optB88-vdW predicts that an isolated sheet of GeBi2Se2Te2 (remark: doubtful: the gap is so narrow that the bands may be crossed or inverted) has a calculated lowest direct band-gap energy E_dir of 0.251 eV.

GW (G0W0@PBE) gives Na3LiS4 (P-6m2) (under uniaxial strain of -3% in the [0001] direction, other dimensions fixed) a calculated lowest direct band-gap energy E_dir of 2.929 eV.

GGA-PBE gives HfTiS4 (P-4m2) a calculated lowest direct band-gap energy E_dir of 0.362 eV.

PBEsol+D3 gives MgSnO2 (P4mm) a calculated lowest direct band-gap energy E_dir of 1.523 eV.

HSE06 hybrid DFT gives CuAu-ordered GaInSb2 (P-4m2) (at 1.5 GPa) a calculated lowest direct band-gap energy E_dir of 0.509 eV. Experiment gives Ga0.5In0.5Sb (alloy, F-43m) at ambient pressure a band gap of 0.43 eV.

r2SCAN meta-GGA gives KLaHfZrO6 (F-43m) a calculated lowest direct band-gap energy E_dir of 3.261 eV.

HSE06@PBE predicts that lonsdaleite (C) (P63/mmc) (+2% biaxial strain in the (0001) plane, other dimensions held) has a calculated lowest direct band-gap energy E_dir of 5.956 eV. Experimentally, unstrained C (Fd-3m) has a smallest direct gap of 7.3 eV (ultraviolet reflectance with Kramers-Kronig analysis).

GGA-PBE gives GaInN2 (P3m1) a calculated lowest direct band-gap energy E_dir of 0.378 eV. In the lab, In0.5Ga0.5N (alloy, wurtzite, P63mc) shows a band gap of 1.75 eV (film, 295 K, optical absorption).

HSE06@PBE predicts that HgCd2S2Se (Imm2) (lattice parameters set to HgZn2S2Se values) has a calculated lowest direct band-gap energy E_dir of 1.458 eV.

PBE0@PBE gives Zr3N2O3 (Cmcm) (-1% [001] uniaxial strain) a calculated lowest direct band-gap energy E_dir of 5.259 eV.

TPSS predicts that PbS2O5 (P21/c) (+1% biaxial strain in the (001) plane) has a calculated lowest direct band-gap energy E_dir of 3.890 eV.

WC predicts that an isolated sheet of VReSe4 has a calculated lowest direct band-gap energy E_dir of 1.081 eV.